CSe2 (P42/mnm) by GLLB-SC (remark: doubtful) -> harmonic average of the effective mass of holes over crystal directions 1.175 m0
CsPbBr3 (I4/mcm) by LDA -> V/N 37 Å³/atom; vs expt.: CsPbBr3 (Pnma): volume = 39.66 Å³/atom (293 K, diffraction)
lead selenide (Pb$_6$Se$_5$) (C2/m) by r²SCAN -> heat of formation -0.5 eV per atom
iridium germanide (IrGe$_4$) (P3$_1$21), [11$\bar{2}$0] axis strained uniaxially by -1% by r²SCAN -> cell length c 7.816 Å, density ρ 9.196 g/cm3, mean NN distance 2.548 Å, distance from germanium to the closest atom in its first coordination shell 2.530 Å, longest Ge–neighbour distance in the first coordination sphere 3.143 Å, mean strain normal to the load axis 0.285 %; vs expt.: unstrained IrGe4 (P3121): a = 6.197, c = 7.765 Å (290 K, X-ray diffraction)
cadmium metasilicate (P2$_1$/c) by PBEsol (remark: doubtful) -> harmonic average of the effective mass of holes over crystal directions 3.809 m0
BiRuO3 (Pm-3m) by PBEsol -> R at 589 nm 51.14 %, n at 589 nm 1.875, absorption index k at 589 nm 2.661, n at 193 nm 1.966, absorption index k at 193 nm 2.311
L12 TiIr$_3$, at 2 gigapascals by HSE06 -> DOS within ~0.2 eV of E$_F$ 0.483 states/eV per atom, average v$_F$ 5.769 10⁵ m/s
ZrCu$_4$Al$_8$ intermetallic (I4/mmm) by PET-OMat-S (machine-learned potential) -> G$_{Hill}$ 51.60 GPa, polycrystalline Young's modulus (Hill) 133.8 GPa, stiffness matrix element C11 194.3 GPa, stiffness matrix element C12 76.39 GPa, stiffness matrix element C13 70.17 GPa, stiffness matrix element C33 167.4 GPa
ordered Ge$_{1.5}$Si$_{0.5}$C (Cm) by GFN1-xTB (tight binding) -> lowest zone-center optical phonon frequency (negative if imaginary) 77.56 1/cm
ZrIr$_2$Co intermetallic (P4/mmm), under biaxial strain of -3.6% in the (100) plane by r²SCAN -> V/N 14 Å³/atom
sodium barium cobalt hydride (NaBaCoH$_6$) (F$\bar{4}$3m) by WC -> V/N 12 Å³/atom
C$_{12}$H$_{16}$NiO$_2$S$_8$ (P$\bar{1}$) by HSE06+D3(BJ) -> electron effective mass 2.11 m0
Sr$_2$CdPBi (P4/mmm) by TM -> heat of formation -0.6 eV per atom
Sb$_3$Ga$_2$N$_5$ (I$\bar{4}$m2) by SevenNet-l3i5 (machine-learned potential) -> heat of formation 0.3 eV per atom
TaCl$_3$Br (C2/m) by HSE06+D3(BJ) -> calculated VBM–CBM gap 2.1 eV
MnAl$_{12}$ intermetallic (Im$\bar{3}$), (001) biaxial strain, ε$_∥$ = +1.5%, ε$_⊥$ = 0 by r²SCAN -> mean NN distance 2.662 Å, distance from manganese to the closest atom in its first coordination shell 2.653 Å, longest Mn–neighbour distance in the first coordination sphere 2.669 Å